First-principles data

optPBE-vdW gives tetragonal BaIn6Pb2 [P4/mmm, No. 123] an average volume per atom of 32.2 Å3/atom. PBEsol gives Mg5TeSe4 [Immm] an average volume per atom of 21.3 Å3/atom. r2SCAN gives orthorhombic FeSi2 (iron disilicide) [Cmce, No. 64] (-2% equibiaxial strain in (010)) an average volume per atom of 11.9 Å3/atom. Experiment gives unstrained FeSi2 (Cmce) a volume of 12.54 Å³/atom (diffraction). PBEsol gives tetragonal PtPd3Ge2Si2 [P4mm, No. 99] an average volume per atom of 14.8 Å3/atom. PBEsol gives Th3P4-type hafnium(IV) nitride an average volume per atom of 10.5 Å3/atom. As measured, it has a volume of 10.75 Å³/atom (diffraction). rev-vdW-DF2 gives Ge2ZrF8 [C2/m] an average volume per atom of 15.7 Å3/atom. PBEsol predicts that BaGaO3 [Pm-3m] has an average volume per atom of 12.7 Å3/atom. PBEsol gives orthorhombic MoPd7Pt [Imm2, No. 44] an average volume per atom of 14.6 Å3/atom. PET-OMAD-S (machine-learned potential) gives monoclinic NbVMo4 [P21/m, No. 11] an average volume per atom of 15.2 Å3/atom. PET-OMAD-S (machine-learned potential) predicts that Hg3CdS4 [Amm2] has an average volume per atom of 25.2 Å3/atom. MACE-MPA-0 (machine-learned potential) predicts that rhombohedral BaGe7P12 [R-3, No. 148] (+1% equibiaxial strain in (0001)) has an average volume per atom of 22.0 Å3/atom. BEEF-vdW gives Hg5Se3Te2 [Imm2] (at 4 GPa) an average volume per atom of 31.0 Å3/atom. HSE06+D3 gives triclinic C6H10Cl4N4Pt [P-1, No. 2] (external pressure of 1.5 GPa) an average volume per atom of 11.6 Å3/atom. In experiments on C6H10Cl4N4Pt (P-1) at ambient pressure, the volume is 12.15 Å³/atom (293 K, diffraction). SevenNet-0 (machine-learned potential) gives CrMoB2 [Amm2] an average volume per atom of 9.4 Å3/atom. MACE-MPA-0 (machine-learned potential) gives monoclinic MgGaAlS3Se [Cm, No. 8] an average volume per atom of 23.6 Å3/atom. PBEsol gives hexagonal RuNi5Cu2 [P-6m2, No. 187] (external pressure of 2.5 GPa) an average volume per atom of 11.0 Å3/atom. r2SCAN gives trigonal K2RuCl6 (potassium hexachlororuthenate(IV)) [P-3m1, No. 164] an average volume per atom of 26.0 Å3/atom. rVV10 gives monoclinic MnBr2 (manganese(II) bromide) [C2/m, No. 12] an average volume per atom of 26.7 Å3/atom. r²SCAN+SOC gives monoclinic Ca3MgGe6 [Pm, No. 6] an average volume per atom of 26.5 Å3/atom. PBEsol predicts that trigonal In3Ga2BSb6 [P3m1, No. 156] (+1% equibiaxial strain in (11-20)) has an average volume per atom of 29.9 Å3/atom. HISS predicts that RhPt3 [Pm-3m] has an average volume per atom of 14.6 Å3/atom. PBEsol gives tetragonal Ni5GeSi [P4/mmm, No. 123] (+2% equibiaxial strain in (110)) an average volume per atom of 11.7 Å3/atom. PBEsol predicts that monoclinic Cd2SnS3 [C2/c, No. 15] has an average volume per atom of 21.0 Å3/atom. PBEsol predicts that tetragonal BeTe (beryllium telluride) [P42/mnm, No. 136] has an average volume per atom of 23.2 Å3/atom.